Simulation summary

1. MgPdBi (F-43m): PET-OMAD-S (machine-learned potential) GH 24.53 GPa, Hill-averaged Young's modulus 66.37 GPa, elastic tensor component C11 105.5 GPa, elastic tensor component C12 59.96 GPa, elastic tensor component C44 25.79 GPa, isotropic Poisson ratio (VRH) 0.353
2. L12 PdCu3 (Pm-3m): PET-OMAD-S (machine-learned potential) GH 55.69 GPa, Hill-averaged Young's modulus 150.2 GPa, elastic tensor component C11 203.0 GPa, elastic tensor component C12 145.9 GPa, elastic tensor component C44 86.85 GPa, isotropic Poisson ratio (VRH) 0.348
3. ordered Cd0.5Zn0.5O (P-4m2, tetragonal): PET-OMAD-S (machine-learned potential) GH 26.30 GPa, Hill-averaged Young's modulus 73.59 GPa, elastic tensor component C11 168.3 GPa, elastic tensor component C12 78.91 GPa, elastic tensor component C13 113.7 GPa, elastic tensor component C33 147.9 GPa
4. NiCu2Zn (P4/mmm): PET-OMAD-S (machine-learned potential) GH 65.09 GPa, Hill-averaged Young's modulus 171.8 GPa, elastic tensor component C11 205.8 GPa, elastic tensor component C12 140.6 GPa, elastic tensor component C13 130.1 GPa, elastic tensor component C33 212.6 GPa
5. wurtzite InN (P63mc), +4.5% biaxial strain in the (0001) plane: DFT-PBEsol GH 52.41 GPa, Hill-averaged Young's modulus 134.2 GPa, elastic tensor component C11 180.2 GPa, elastic tensor component C12 67.96 GPa, elastic tensor component C13 70.82 GPa, elastic tensor component C33 143.1 GPa [lab value: InN (P63mc): C11 = 225 GPa (film, grazing-incidence inelastic x-ray scattering), C13 = 108 GPa (film, grazing-incidence inelastic x-ray scattering), C33 = 265 GPa (film, grazing-incidence inelastic x-ray scattering); unstrained InN (P63mc): C12 = 104 GPa (298 K)]
6. rock-salt SnTe (Fm-3m): PET-OMAD-S (machine-learned potential) GH 21.67 GPa, Hill-averaged Young's modulus 55.76 GPa, elastic tensor component C11 123.2 GPa, elastic tensor component C12 3.70 GPa, elastic tensor component C44 9.21 GPa, isotropic Poisson ratio (VRH) 0.286 [lab value: shear modulus = 20.8 GPa (isotropic average of measured elastic constants), Young's modulus = 51.2 GPa (ultrasonic pulse echo), C11 = 112.5 GPa (298 K), C12 = 2.1 GPa (cubic, 293 K), C44 = 9.69 GPa (298 K), Poisson's ratio = 0.3 (ultrasonic pulse echo)]
7. HfSnS4 (I-4, tetragonal): PET-OMAD-S (machine-learned potential) GH 7.32 GPa, Hill-averaged Young's modulus 18.31 GPa, elastic tensor component C11 19.70 GPa, elastic tensor component C12 2.79 GPa, elastic tensor component C13 12.66 GPa, elastic tensor component C33 25.22 GPa
8. TlYTe2 (R-3m, rhombohedral): PET-OMAD-S (machine-learned potential) GH 20.24 GPa, Hill-averaged Young's modulus 50.98 GPa, elastic tensor component C11 62.15 GPa, elastic tensor component C12 17.93 GPa, elastic tensor component C13 25.94 GPa, elastic tensor component C33 53.87 GPa
9. B2NP (P3m1, trigonal): DFT (LDA) GH 197.3 GPa, Hill-averaged Young's modulus 461.0 GPa, elastic tensor component C11 475.3 GPa, elastic tensor component C12 93.82 GPa, elastic tensor component C13 68.80 GPa, elastic tensor component C33 692.0 GPa
10. CuAu-type In0.5Ga0.5P, +1.5% equibiaxial strain in (001): DFT-PBEsol GH 39.82 GPa, Hill-averaged Young's modulus 100.4 GPa, elastic tensor component C11 128.3 GPa, elastic tensor component C12 28.11 GPa, elastic tensor component C13 53.85 GPa
11. zinc-blende GaSb (F-43m, cubic): DFT-PBEsol GH 30.79 GPa, Hill-averaged Young's modulus 77.00 GPa, elastic tensor component C11 80.83 GPa, elastic tensor component C12 36.77 GPa, elastic tensor component C44 38.53 GPa, isotropic Poisson ratio (VRH) 0.251 [lab value: shear modulus = 34 GPa (polycrystal, 298 K), Young's modulus = 76 GPa (cubic, 298 K), C11 = 88.87 GPa (single crystal, 293 K, ultrasonic), C12 = 40.4 GPa (ZnS type, single crystal, adiabatic), C44 = 43.2 GPa (cubic), Poisson's ratio = 0.3 (sphalerite)]
12. ordered Zn0.75Cd0.25Se (P-43m, cubic): PET-OMAD-S (machine-learned potential) GH 24.81 GPa, Hill-averaged Young's modulus 65.28 GPa, max. Γ phonon freq. (computed cell) 209.6 1/cm, ΔH_mix relative to ZnSe (F-43m) and CdSe (F-43m) 11.31 meV atom⁻¹, isotropic Poisson ratio (VRH) 0.316, longitudinal sound velocity vl (polycrystalline) 4.106 km s⁻¹
13. zinc-blende CdS (F-43m), +1.5% biaxial strain in the (110) plane: DFT-PBEsol GH 18.10 GPa, Hill-averaged Young's modulus 49.14 GPa, E(ε) − E(0) 2.905 meV atom⁻¹, mean in-plane stress (negative in compression) 1.336 GPa, isotropic Poisson ratio (VRH) 0.357 [lab value: unstrained CdS (P63mc): Young's modulus = 41 GPa (polycrystal, 298 K); unstrained CdS (hexagonal, P63mc): shear modulus = 15 GPa (293 K, polycrystal average from single-crystal data), Poisson's ratio = 0.38 (polycrystal, 293 K)]
14. ε-ZrH2 (I4/mmm, tetragonal): PET-OMAD-S (machine-learned potential) GH 22.70 GPa, Hill-averaged Young's modulus 64.29 GPa, elastic tensor component C11 183.8 GPa, elastic tensor component C12 108.3 GPa, elastic tensor component C13 112.1 GPa, elastic tensor component C33 135.3 GPa
15. ordered Si0.5Sn0.5 (P-6m2, hexagonal), -1.6% equibiaxial strain in (0001): DFT-PBEsol GH 35.73 GPa, Hill-averaged Young's modulus 91.38 GPa, elastic tensor component C11 124.6 GPa, elastic tensor component C12 48.88 GPa, elastic tensor component C13 32.13 GPa, elastic tensor component C33 143.8 GPa
16. W2IrCu (Pmm2): SevenNet-l3i5 (machine-learned potential) GH 55.54 GPa, Hill-averaged Young's modulus 156.4 GPa, isotropic Poisson ratio (VRH) 0.408, longitudinal sound velocity vl (polycrystalline) 4.507 km s⁻¹, isotropic aggregate VS 1.776 km s⁻¹, Debye temperature from elastic wave velocities 244.6 K